* Ag2GeS3 (Cmc21), -1.2% uniaxial strain along [010]: SOGGA volume 21.2 Å³ per atom; vs measured: unstrained Ag2GeS3 (Cmc21): volume 22.06 Å³/atom (diffraction)
* Be2HgSSe2 (Cmc21): PBEsol volume 19.1 Å³ per atom
* Au3PSe4 (Pmn21): PBEsol volume 23.3 Å³ per atom
* W2Au (I4/mmm): r2SCAN volume 16.3 Å³ per atom
* FeCo (R-3m): EAM (force field) volume 11.3 Å³ per atom; vs measured: FeCo (Pm-3m): volume 11.66 Å³/atom (diffraction)
* Cr2Co3 (I4/mmm): r2SCAN (remark: doubtful) volume 10.7 Å³ per atom
* Ti4AlC2Te (P-6m2): PET-OMAD-S (machine-learned potential) volume 14.2 Å³ per atom
* RbNbCl6 (C2/m): HSE06 volume 31.3 Å³ per atom
* Cd5MnPt6 (Immm): HSE12 volume 16.8 Å³ per atom
* Sr6TaO8 (Fm-3m), -3% biaxial strain in the (001) plane: r2SCAN volume 16.9 Å³ per atom
* VGaF3 (Pm-3m): PBEsol volume 13.5 Å³ per atom
* CuBGe4N4 (P-43m): HSE06 (remark: doubtful: two programs disagree under PBEsol) volume 26.9 Å³ per atom
* α-oxygen (O), started as C2/m: CHGNet 0.3.0+D3(BJ) (machine-learned potential) volume 20.3 Å³ per atom
* Sr2NiO3F (P4/nmm): r²SCAN+rVV10 volume 13.1 Å³ per atom
* chalcopyrite silver thiogallate (I-42d), +3.6% biaxial strain in the (100) plane: PBEsol volume 21.4 Å³ per atom; vs measured: unstrained AgGaS2 (I-42d): volume 21.15 Å³/atom (diffraction)
* VB3 (R-3m): TM volume 7.7 Å³ per atom
* CaPdAlGe (R3m): r2SCAN volume 20.9 Å³ per atom
* Sc4PdCo3 (R-3m): MACE-MPA-0 (machine-learned potential) volume 15.9 Å³ per atom
* SrAu2GeO4 (I222), -3% uniaxial strain along [010]: PBEsol volume 15.8 Å³ per atom
* Ca2Cu2ZnO2S2 (I4/mmm), -1.5% biaxial strain in the (100) plane: r2SCAN volume 14.3 Å³ per atom
* GdAgO2 (R-3m): HSE06 volume 17.3 Å³ per atom
* Cs2SiS3 (C2/m): r2SCAN volume 33.7 Å³ per atom
* Cr3Fe5 (Cmmm), -1% biaxial strain in the (001) plane: MEAM (force field) volume 11.8 Å³ per atom
* HgTe (P3221), -1.2% uniaxial strain along [0001]: PBEsol volume 29.9 Å³ per atom; vs measured: unstrained HgTe (F-43m): volume 34.01 Å³/atom (diffraction)